DFT results

[MACE-MPA-0 (machine-learned potential)] La₂NiO₄ (Fmmm): volume = 13.6 Å³ per atom; vs experiment: La2NiO4 (Cmce): volume 13.44 Å³/atom (diffraction)
[MACE-MPA-0 (machine-learned potential)] Hf₂TiVN₄ (Cmmm), +1% biaxial strain in the (001) plane: volume = 10.8 Å³ per atom
[MACE-MPA-0 (machine-learned potential)] Sr₃Zr₃In₂C₂ (P4̄m2): volume = 24.1 Å³ per atom
[MEAM (force field)] dhcp Al: volume = 16.6 Å³ per atom; vs experiment: Al (Fm-3m): volume 16.41 Å³/atom (diffraction)
[r²SCAN] Ni₃Ag₂CuSn₂ (Pm): volume = 14.7 Å³ per atom
[PET-OMat-S (machine-learned potential)] Cu₂ZnHfSe₄ (I4̄2m), at 4 GPa: volume = 22.2 Å³ per atom
[rev-vdW-DF2] HgPbS₂ (P6̄m2): volume = 32.5 Å³ per atom
[SevenNet-l3i5+D3(BJ) (machine-learned potential)] monoclinic ZnWO₄, +1% uniaxial strain along [010]: volume = 11.4 Å³ per atom; vs experiment: unstrained ZnWO4 (P2/c): volume 11.03 Å³/atom (diffraction)
[vdW-DF-cx] Sr2HfSnO6 (C2/m): volume = 13.6 Å³ per atom
[EAM (force field)] FePt₃Ni₂ (P2/m): volume = 12.7 Å³ per atom
[GGA-PBE] Zn₂SeS (P4̄m2), +1% biaxial strain in the (001) plane: volume = 21.9 Å³ per atom
[LDA] CoCu₃ (P4/mmm): volume = 10.7 Å³ per atom
[LDA] Sn₄S₃Se₅ (Cm), +2% biaxial strain in the (100) plane: volume = 23.8 Å³ per atom
[Stillinger-Weber (force field)] HgZnSe₂ (P3m1): volume = 25.3 Å³ per atom
[BLYP] LuTaO4 (P2/c): volume = 13.1 Å³ per atom; vs experiment: volume 11.92 Å³/atom (diffraction)
[PBE+U] YEr₃V₄O₁₆ (C222): volume = 13.5 Å³ per atom
[PBE+D3(BJ)] NaBiS₂ (R3̄m): volume = 23.2 Å³ per atom
[PBE+U] Cr₆ReO₁₂ (R3̄): volume = 10.6 Å³ per atom
[GGA-PBE] ScNb₂AsS₄ (P3̄m1): volume = 19.8 Å³ per atom
[MACE-MPA-0 (machine-learned potential)] Sc₅InN₆ (P2/m): volume = 11.7 Å³ per atom
[LDA] PtCu (P4/mmm): volume = 12.9 Å³ per atom
[MACE-MPA-0 (machine-learned potential)] NiCo₅Pd₂ (P3m1), +3% biaxial strain in the (0001) plane: volume = 12.7 Å³ per atom
[MACE-MPA-0+D3(BJ) (machine-learned potential)] Mo4SeS7 (Cm): volume = 18.0 Å³ per atom
[GGA-PBEsol] NbCoPb (F-43m), +1.5% biaxial strain in the (110) plane: volume = 18.1 Å³ per atom
[GGA-PBEsol] Ca₂TiPtO₆ (C2/m), +1% biaxial strain in the (010) plane: volume = 11.3 Å³ per atom
[GGA-PBE] Ba₂CaWS₆ (I4/m), -3% biaxial strain in the (001) plane: volume = 24.4 Å³ per atom
[LDA] CdI2-type CoBr₂: volume = 20.6 Å³ per atom
[vdW-DF-C09] GaSe (F4̄3m): volume = 29.2 Å³ per atom; vs experiment: GaSe (P63/mmc): volume 24.24 Å³/atom (diffraction)
[r²SCAN] Ba₃ZrHf₂O₉ (P4/mmm): volume = 14.6 Å³ per atom
[SevenNet-l3i5 (machine-learned potential)] Ba₂SnRuO₆ (Fm3̄m): volume = 14.2 Å³ per atom
[GGA-PBE] Pb2ZrSnO6 (P4/mmm), at 2.5 GPa: volume = 14.1 Å³ per atom
[GGA-PBEsol] PbBiInTe₄ (I4̄m2): volume = 34.2 Å³ per atom